DFT results

- monoclinic Ge2SSe3 in C2, (001)-plane biaxial strain: +1.2%: PBEsol volume 26.3 Å³/atom
- hcp Ni in P63/mmc, antiferromagnetic order between adjacent (0001) planes: vdW-DF-cx net moment 0.00 μB/atom; vs experiment: Ni (fcc, Fm-3m): saturation moment per atom = 0.6 μB
- hexagonal Pd6GeSi2 in P-6: PBE volume 14.9 Å³/atom
- tetragonal hafnium zirconium niobium oxide (Hf2ZrNbO8) in P-42m: SevenNet-0 (machine-learned potential) volume 11.3 Å³/atom
- TiNbN2 in P4/mmm, +2% uniaxial strain along [100]: PBE (remark: doubtful) energy relative to the unstrained cell 3.288 meV/atom
- half-Heusler MgNiBi, pressure: 3 GPa: PBEsol density of states within about 0.2 eV of the Fermi level 0.459 states/eV per atom, mean Fermi velocity 7.090 10⁵ m/s
- rhombohedral magnesium cadmium zinc selenide (MgCdZn3Se5) in R3m: RPBE (remark: doubtful: it includes the strain energy of another functional's geometry) energy of formation -0.72 eV/atom
- orthorhombic scandium lead niobium oxide (ScPb2NbO6) in Amm2: MACE-MPA-0 (machine-learned potential) (remark: without LO-TO splitting) top optical phonon 696 cm-1
- trirutile Ta2VO6: PET-OMat-S (machine-learned potential) volume 12.0 Å³/atom; vs experiment: volume = 11.05 Å³/atom (diffraction)
- trigonal SnTiSe2Te2 in P3m1: rev-vdW-DF2 calculated band gap 0.00 eV
- alpha′-Ag3In in Pm-3m: PBE+D3(BJ) mean Fermi velocity 12.24 10⁵ m/s
- hexagonal europium silver indium arsenide (Eu4Ag3InAs4) in P-6m2, pressure: 1 GPa: LDA calculated band gap 0.00 eV